Computed values

ordered MoSe0.5Te1.5 [Imm2] was studied in r2SCAN+rVV10 (remark: doubtful), where its hole effective mass (harmonic mean over directions) equals 1.304 m_0.
the indium antimonide InSb (+1% uniaxial strain along [001]) was studied in CHGNet 0.3.0 (machine-learned potential), where its volume equals 36.7 Å^3/atom. When unstrained InSb (F-43m) is measured, the volume is 34.12 Å³/atom (diffraction).